DFT results

Within r²SCAN, Ba1 Ca1 Mg1 P2 [Cmc2₁] is found to have a LTC in the direction of easiest heat flow at room temperature from the phonon Boltzmann equation at the r2SCAN level of 3.61 W/(m·K).
The (001) face of Al2 Ba1 Mg5 [Immm] was studied in r²SCAN, where its specific surface energy equals 0.77 J/m².
The (001) face of Al1 Ni4 Zr5 [P4/m] (no spin) was studied in r²SCAN, where its specific surface energy equals 2.09 J/m².
K2 S7 Sb4 [C2/c] was studied in r²SCAN, where its high-frequency dielectric constant equals 6.58.
Within r²SCAN, the (111) face of Ag3 Cs1 Te3 [Pm3̄n] is found to have a specific surface energy of 0.22 J/m².
Within r2SCAN, from the optical spectrum, C3 Ge1 Zr4 [P6₃/mmc] is found to have a free-carrier plasma frequency ω_p of 4.21 eV.
The (112) face of B1 Co1 Mo1 [Pnma] (no spin) was studied in r²SCAN, where its specific surface energy equals 3.31 J/m².
Within r2SCAN+rVV10, chalcopyrite CuGaS₂ (temperature: 300) is found to have a LTC in the direction of easiest heat flow at room temperature from the phonon Boltzmann equation at the r2SCAN level of 13.45 W/(m·K), a directionally averaged lattice thermal conductivity κ_l at room temperature for a monoisotopic composition (Peierls–Boltzmann equation, r2SCAN) of 12.61 W/(m·K), a four-phonon scattering rate of heat-carrying phonons normalized to their total rate at room temperature (Boltzmann equation, r2SCAN functional) of 14.4 %, a phonon mean-free-path at a normalised accumulated thermal conductivity of 0.5 at room temperature (Peierls–Boltzmann equation, r²SCAN) of 227.2 nm, a r2SCAN phonon thermal conductivity in the a direction at room temperature from Boltzmann transport theory of 12.04 W/(m·K) and a lattice thermal cond. κ_latt ∥ b (T = 300 K, r2SCAN, Boltzmann eq.) of 12.04 W/(m·K). In experiments on it, the thermal conductivity is 9.3 W/(m K) (295 K).
Within HSE, Nb2 O4 Sr1 [Pbcm] is found to have a calculated E_gap of 1.93 eV.
Ga1 Nd4 Zn3 [R3̄m] was studied in r2SCAN, harmonic, where its r2SCAN rms vibrational amplitude of Zn per Cartesian direction at 298 K equals 0.145 Å.
Within r2SCAN+U, popovite (Cu₅O₂(AsO₄)₂) (remark: without scattering by spins) is found to have an a-axis lattice thermal conductivity κ_lat at room temperature (r2SCAN+U, phonon BTE) of 3.69 W/(m·K), a r2SCAN+U phonon thermal conductivity in the b direction at room temperature from the Boltzmann transport equation of 2.80 W/(m·K), a r²SCAN+U Boltzmann transport lattice thermal conductivity κ_lat along [001] at room temperature of 2.66 W/(m·K), a maximum directional κ_L at room temperature from the r2SCAN+U phonon Boltzmann transport equation of 4.34 W/(m·K) and a κ_l,avg (300 K, isotopically pure, BTE, r²SCAN+U) of 2.91 W/(m·K).
Within AMSET without the carriers' screening of phonons (r2SCAN's bands fitted to HSE06's, with spin-orbit coupling), β-GaS [P6₃/mmc] is found to have a μ_h (AMSET, 300 K) of 84 cm²/(V s), a p-type PF_max (AMSET, 300 K) of 4.8 μW/(cm K²), an AMSET thermopower at room temperature for 10¹⁹ cm⁻³ hole doping of 263 μV/K, a maximum p-type thermoelectric figure of merit at room temperature (assumed κ_L) of 0.13, a μ_h (AMSET, 300 K, second-best axis) of 22 cm²/(V s) and a polar optical phonon scattering rate of holes in the pure crystal at room temperature of 35.3 per ps. Measurements on it find a hole mobility of 80 cm²/(V s) (295 K).